chalcopyrite InAgSe2, +0.5% equibiaxial strain in (110) by DFT (PBEsol) → cell volume per atom 27.4 Å³ per atom; vs experiment: unstrained InAgSe2 (I-42d): volume = 27.27 Å³/atom (diffraction)
TiSe (Pnma), -0.8% uniaxial strain along [001] by PET-OMat-S (machine-learned potential) → elastic strain energy 0.450 meV/atom, uniaxial stress (+ tensile, − compressive) -0.970 GPa
In5AlCu2P4S4 (I-42m) by DFT (PBEsol) → theoretical E_g (direct) 0.249 eV
AuCs5O2Te (P4/mmm), uniaxial strain ∥ [001]: +0.75% by SCAN+rVV10 → CBM effective mass 1.01 m_0
Zn7Ta (Fm-3m), uniaxial strain ∥ [111]: -1.5% by DFT (PBEsol) (remark: doubtful) → elastic strain energy 2.089 meV/atom
TaKO2 (P6_3/mmc) by MACE-MPA-0 (machine-learned potential) → Hill-averaged shear modulus G_H 78.62 GPa, Hill-averaged Young's modulus 198.2 GPa, elastic tensor component C11 293.1 GPa, elastic tensor component C12 127.0 GPa, elastic tensor component C13 47.93 GPa, elastic tensor component C33 236.5 GPa
Ta3TiC2Si2 (P3m1) by PET-OMat-S (machine-learned potential) → ΔH_f -0.63 eV atom⁻¹
AuBSe2 (I-42d) by r²SCAN+D3(BJ)-ATM+SOC → cell volume per atom 18.7 Å³ per atom
TlAg2NaSe2 (P-3m1) by r2SCAN meta-GGA → theoretical VBM–CBM gap 0.24 eV
Ga4La3 (Immm) by HSE06 hybrid DFT → theoretical VBM–CBM gap 0.00 eV
BiSnAg (P-43m) by OFR2 (remark: doubtful: it includes the strain energy of another functional's geometry) → ΔH_f 0.11 eV atom⁻¹
AlTaN (P4/nmm) by LAK → ΔH_f -0.63 eV atom⁻¹